First-principles data

CaCd₂P₂ (P-3m1), under uniaxial strain of -1.6% in the [11-20] direction; HSE06@PBE; theoretical Eg^dir 1.645 eV; vs lab value: unstrained CaCd2P2 (P-3m1): band gap = 1.58 eV (powder, photoluminescence)